First-principles data

Ga2Al3P5 [C2]
functional: r2SCAN
remark: without LO-TO splitting
highest zone-center phonon frequency: 446 cm⁻¹

CaMnSi2O6 [#148], under uniaxial strain of -3% in the [11-20] direction, other dimensions fixed
functional: PBEsol
remark: without LO-TO splitting
highest zone-center phonon frequency: 1054 cm⁻¹

Mo3Ir [#223], pressure: 5 GPa
functional: HSEsol
remark: without LO-TO splitting
highest zone-center phonon frequency: 242 cm⁻¹

MgS [P42/mnm]
functional: r2SCAN
remark: without LO-TO splitting
highest zone-center phonon frequency: 368 cm⁻¹
measured: MgS (Fm-3m): highest zone-centre phonon = 240 cm⁻¹ (infrared spectroscopy)

Na2PbCl4 [#65]
functional: PET-OMAD-S (machine-learned potential)
remark: without LO-TO splitting
highest zone-center phonon frequency: 191 cm⁻¹

Hg2SeS [#12]
functional: r2SCAN
remark: without LO-TO splitting
highest zone-center phonon frequency: 317 cm⁻¹

GaAl4N5 [Imm2]
functional: PET-OMAD-S (machine-learned potential)
remark: without LO-TO splitting
highest zone-center phonon frequency: 769 cm⁻¹

Li3Ti3Ir3SnSi2 [#44], +2.25% equibiaxial strain in (100)
functional: PET-OMAD-S (machine-learned potential)
remark: without LO-TO splitting
highest zone-center phonon frequency: 478 cm⁻¹

cubic perovskite calcium zirconate
functional: PET-MAD-S 1.6 (machine-learned potential)
remark: without LO-TO splitting
highest zone-center phonon frequency: 608 cm⁻¹

GaCl3 [P-1], at 3 GPa
functional: SevenNet-0+D3(BJ) (machine-learned potential)
remark: without LO-TO splitting
highest zone-center phonon frequency: 435 cm⁻¹

In4P3Sb [#215]
functional: GFN1-xTB (tight binding)
remark: without LO-TO splitting
highest zone-center phonon frequency: 325 cm⁻¹

RbHgGaF6 [#149]
functional: PBEsol
remark: without LO-TO splitting
highest zone-center phonon frequency: 492 cm⁻¹

Ti2NbAlC2 [#156]
functional: MACE-MPA-0 (machine-learned potential)
remark: without LO-TO splitting
highest zone-center phonon frequency: 648 cm⁻¹

Ti4Pt4In2BiSb [I-4], +3% uniaxial strain along [110]
functional: r2SCAN
remark: without LO-TO splitting
highest zone-center phonon frequency: 254 cm⁻¹

CoZn2 [P-3m1]
functional: HSE06
remark: without LO-TO splitting
highest zone-center phonon frequency: 217 cm⁻¹

Pb5Se4Te [#12], uniaxial strain ε = -0.75% along [001]
functional: SevenNet-0 (machine-learned potential)
remark: without LO-TO splitting
highest zone-center phonon frequency: 124 cm⁻¹

SrSnSe2 [#8]
functional: PET-MAD-S 1.6 (machine-learned potential)
remark: without LO-TO splitting
highest zone-center phonon frequency: 157 cm⁻¹

Ga3AlSbAs3 [P3m1]
functional: GFN1-xTB (tight binding)
remark: without LO-TO splitting
highest zone-center phonon frequency: 314 cm⁻¹

magnesium silicon nitride [#156]
functional: r2SCAN
remark: without LO-TO splitting
highest zone-center phonon frequency: 1058 cm⁻¹
measured: MgSiN2 (wurtzite-derived orthorhombic, Pna21): highest zone-centre phonon = 1026 cm⁻¹ (powder, Raman)

alpha-mercury sulfide, +1% equibiaxial strain in (0001)
functional: rev-vdW-DF2
remark: without LO-TO splitting
highest zone-center phonon frequency: 323 cm⁻¹
measured: unstrained HgS (P3121): highest zone-centre phonon = 342 cm⁻¹ (Raman and infrared spectroscopy)

MnFeGa [I4mm]
functional: PET-OMat-S (machine-learned potential)
remark: without LO-TO splitting
highest zone-center phonon frequency: 254 cm⁻¹

Zr4PdHg [#123]
functional: r2SCAN
remark: without LO-TO splitting
highest zone-center phonon frequency: 215 cm⁻¹

NaCoF6 [#148]
functional: CHGNet 0.3.0 (machine-learned potential)
remark: without LO-TO splitting
highest zone-center phonon frequency: 479 cm⁻¹

WNi [#51]
functional: HSE06
remark: without LO-TO splitting
highest zone-center phonon frequency: 251 cm⁻¹

barium aluminate [#182]
functional: MACE-MPA-0 (machine-learned potential)
remark: without LO-TO splitting
highest zone-center phonon frequency: 939 cm⁻¹

Ti3WNi2 [#123]
functional: PBEsol
remark: without LO-TO splitting
highest zone-center phonon frequency: 293 cm⁻¹

Ga2TeSe [#187], uniaxial strain ε = +2.4% along [11-20]
functional: LDA
remark: without LO-TO splitting
highest zone-center phonon frequency: 295 cm⁻¹

Li2CdSiSe4 [#82], uniaxial strain ε = -1.6% along [100]
functional: PBEsol
remark: without LO-TO splitting
highest zone-center phonon frequency: 408 cm⁻¹

AgCaYF6 [#143]
functional: PET-MAD-S 1.6 (machine-learned potential)
remark: without LO-TO splitting
highest zone-center phonon frequency: 417 cm⁻¹

Li2BeGeSe4 [#82]
functional: r2SCAN
remark: without LO-TO splitting
highest zone-center phonon frequency: 475 cm⁻¹

Sc3RhIn3Si2 [#189]
functional: PBEsol
remark: without LO-TO splitting
highest zone-center phonon frequency: 324 cm⁻¹

LuZnPO [#166], uniaxial strain ε = -0.8% along [1-100]
functional: PBEsol
remark: without LO-TO splitting
highest zone-center phonon frequency: 479 cm⁻¹